Calculated properties

hexagonal niobium disilicide(0001), 4.4 Å film by r²SCAN -> near-Fermi-level density of states (DOS, window half-width ≈ 0.2 eV) 0.502 states/eV per atom
monoclinic Sn₄CuAu₃ [C2/m] by DFT-LDA (remark: doubtful: it includes the strain energy of another functional's geometry) -> formation energy per atom -0.1 eV per atom
SnSi3 [Fmm2], (010) surface, 19.2 Å film, hydrogen-capped by RPBE -> EA 3.6 eV
trigonal PtNiSi [P31m], In_{Si} (next to 6 Ni and 3 Pt), 1 in 9 by r2SCAN+rVV10 -> near-Fermi-level density of states (DOS, window half-width ≈ 0.4 eV) 0.352 states/eV per atom
tetragonal Al₂CuNi(110) [P4/mmm], 6.2 Å film by r²SCAN -> electron work function 4.7 eV
monoclinic ordered Sn₀.₄Si₀.₆C [Cm], Vac_{Sn}× (site 1 of 2), 30-atom cell by PBEsol+D3 -> total spin moment m_s of the cell 2 μB, max. atomic spin moment m_s 0.689 μB
rhombohedral HfZrCa₂O₆ [R3m] by r²SCAN -> density 5.322 g/cm3, mean distance to the closest neighbouring atom 2.091 Å, a-axis length 5.760 Å, lattice parameter c 14.53 Å, mean Ca–neighbor distance (3 nearest neighbors) 2.403 Å
monoclinic ordered Ge₀.₈Si₀.₂ [C2/m] by GGA-PBEsol -> volume 22 A^3/atom
chalcopyrite CdGeAs2 [I-42d], (110) surface, 8.4 Å film by revTPSS -> ionization energy 5.0 eV
Nb2AsP [Imm2], (010) surface, 6.8 Å film by r²SCAN (remark: doubtful: it includes the strain energy of another functional's geometry) -> specific surface energy 2.5 J/m^2
trigonal Sn₂CuAu [P3̄m1] by SevenNet-0 (machine-learned potential) -> C44 19.23 GPa
cubic iridium monosilicide [P2₁3] by r²SCAN -> calculated energy separation between the highest filled and lowest empty states 0.000 eV
rhombohedral ordered Mg₀.₅Zn₀.₅Se [R3̄m], Al_{Zn}, 1 in 7 by GGA-PBE -> a-axis length 3.852 Å, lattice parameter c 18.89 Å, mean dopant-site bond length (CN = 6) 2.626 Å, relative change in volume per atom 0.250 %
MoSi2-type AlAu₂(001), 8.8 Å film by GGA-PBE -> near-Fermi-level density of states (DOS, window half-width ≈ 0.2 eV) 0.311 states/eV per atom
hexagonal VTaN₂ [P6̄], Nb_{Ta} (site 1 of 3), 16.7% Nb by r²SCAN -> a-axis length 5.069 Å, lattice parameter c 5.662 Å, mean dopant-site bond length (CN = 6) 2.166 Å, relative change in volume per atom -0.056 %
Fe3Ni2 [C2/m] by LAK (remark: doubtful: it includes the strain energy of another functional's geometry) -> formation energy per atom 0.0 eV per atom
In2Ga4PSb5 [Pm], Hg substituting for In (next to 4 Sb), 1 in 4 by GGA-PBE -> ΔE_sub 0.6 eV
wurtzite zinc sulfide(101̄0), 16.4 Å film by GGA-PBEsol -> EA 3.8 eV; vs measured: ZnS (zincblende, F-43m): electron affinity = 3.9 eV
tetragonal InCa [I4/mmm] by GGA-PBE (remark: doubtful: it includes the strain energy of another functional's geometry) -> formation energy per atom -0.5 eV per atom
hexagonal Nb₃CN₂ [P6̄m2], Vac_{N}×, 24-atom cell by GGA-PBE -> near-Fermi-level density of states (DOS, window half-width ≈ 0.4 eV) 0.370 states/eV per atom
orthorhombic ordered Hf₀.₅Ti₀.₅Ge(010) [Amm2], 7.6 Å film by GGA-PBEsol -> electron work function 3.9 eV
orthorhombic antimony sulfoiodide [Pnma] by PBE+D3(BJ) -> a-axis length 8.435 Å, b-axis length 4.055 Å, lattice parameter c 10.11 Å; vs measured: a = 8.49, b = 4.16, c = 10.1 Å (diffraction, on the paper's own axes)
Hf2ZrSnO8 [Pmmm] by GGA-PBEsol -> harmonic mean of the directional hole effective masses 1.796 m₀, arithmetic mean of the Voigt and Reuss shear moduli 98.56 GPa, VRH Young's modulus 256.4 GPa, maximum zone-centre phonon frequency ω_max of the modelled cell 782.8 cm-1, mixing energy relative to HfSnO₄ and HfZrO₄ in the Pmmm structure 2.200 meV atom⁻¹, ν_VRH 0.300
orthorhombic NbTa₂Ge₆(001) [C222], 20.5 Å film by r²SCAN -> near-Fermi-level density of states (DOS, window half-width ≈ 0.2 eV) 0.533 states/eV per atom
rhombohedral Al₃Ba₃SiGe₂ [R32] by optB88-vdW -> near-Fermi-level density of states (DOS, window half-width ≈ 0.4 eV) 0.536 states/eV per atom
tetragonal Cu₅Au₂Pd [P4/mmm], Mg_{Au} (next to 8 Cu and 4 Pd), 1 in 8 by GGA-PBE -> near-Fermi-level density of states (DOS, window half-width ≈ 0.4 eV) 0.296 states/eV per atom
MgZnO2 [P3m1], (11-20) surface, 9.8 Å film by HSE06@PBE -> ionization energy 7.2 eV
orthorhombic ruthenium diboride, Cᵢ×, 24-atom cell, B-rich by r²SCAN -> formation energy E_f 5.5 eV
In4AlGaP6 [P1] by PBE+D4 -> harmonic mean of the directional hole effective masses 0.188 m₀
TaNbN [P3m1] by GGA-PBEsol -> volume 13 A^3/atom
PtPdSi2 [Pmn21] by GGA-PBE -> a-axis length 3.560 Å, b-axis length 5.635 Å, lattice parameter c 6.066 Å
monoclinic ordered Sn₀.₂Si₀.₈C [Cm], Vac_{Si}× (site 3 of 4), 30-atom cell, from the pure elements by GGA-PBEsol -> formation energy E_f 7.9 eV